* orthorhombic NbMo2 in Cmmm: r2SCAN resistivity at 300 K 4.6 μΩ cm
* tetragonal Mn2FeGe in P4/mmm: vdW-DF-cx formation energy -0.10 eV/atom
* hexagonal V4ZnAlN2 in P-6m2: r2SCAN volume 11.5 Å³/atom
* Zr3RhCu2Al3 in P-62m: PBEsol elastic constant C33 189.3 GPa, elastic constant C44 96.14 GPa, Poisson's ratio (Hill average) 0.292, longitudinal speed of sound in a polycrystal 5.950 km/s, transverse speed of sound in a polycrystal 3.224 km/s, elastic Debye temperature 421.0 K
* rhombohedral Pt2Au3 in R-3m: r2SCAN density of states within about 0.2 eV of the Fermi level 0.429 states/eV per atom
* tetragonal Al4SnSb2Te in I-42m: LMBJ calculated band gap 1.58 eV
* cubic KSrHgSb in F-43m: PBEsol (remark: without LO-TO splitting) highest zone-center phonon 139 cm-1
* tetragonal InAlGe2 in P4/mmm, on the lattice of InAlSn2: LDA density of states within about 0.2 eV of the Fermi level 0.419 states/eV per atom, mean Fermi velocity 9.632 10⁵ m/s
* orthorhombic Sc2Ru2Al in Immm, +1.6% biaxial strain in the (001) plane: PBEsol density of states within about 0.2 eV of the Fermi level 0.645 states/eV per atom, energy relative to the unstrained cell 7.065 meV/atom, mean in-plane stress, positive in tension 4.099 GPa
* trigonal BaAl2ZrO6 in P-3m1: B1WC calculated smallest direct gap 3.866 eV
* BGa2As2Sb in P3m1: PBEsol lowest optical phonon at the zone centre (negative if imaginary) 54.19 cm⁻¹
* LiRhF4 in Cmmm, +1.2% uniaxial strain along [010]: r2SCAN energy relative to the unstrained cell 0.247 meV/atom, uniaxial stress, positive in tension 0.577 GPa
* trigonal barium calcium tantalate in P-3m1: GAM volume 15.3 Å³/atom
* tetragonal MoAlSb in I4mm: AM05 formation energy -0.14 eV/atom
* tetragonal Na2AgAsSe4 in I-4: HSE06 calculated smallest direct gap 1.623 eV, hole mass (harmonic mean over directions) 1.121 m_e
* cubic Ti3Ga in Pm-3m: revTPSS volume 15.6 Å³/atom [measured: Ti3Ga (P63/mmc): volume 16.54 Å³/atom (diffraction)]
* monoclinic dialuminum triselenide in Cc, +1% biaxial strain in the (001) plane: r2SCAN+rVV10 energy relative to the unstrained cell 1.143 meV/atom, mean in-plane stress, positive in tension 0.718 GPa
* tetragonal CaSn2Sb in P4/mmm: HSE06 calculated band gap 0.00 eV
* trigonal BaInGeH in P3m1: PBEsol (remark: without LO-TO splitting) highest zone-center phonon 986 cm-1
* Zr3SiSe in Cmcm: MACE-MPA-0 (machine-learned potential) formation energy -0.87 eV/atom
* Mg3Hf2 in R-3m: TM density of states within about 0.2 eV of the Fermi level 0.549 states/eV per atom
* rhombohedral Pd2NiIn4 in R-3m: optB86b-vdW density of states within about 0.2 eV of the Fermi level 0.508 states/eV per atom
* PbAg2Se2 in P-3m1: PBEsol formation energy -0.21 eV/atom
* orthorhombic Mn2FeB2 in Cmmm: RPA@PBEsol (remark: doubtful: it includes the strain energy of another functional's geometry) formation energy -0.33 eV/atom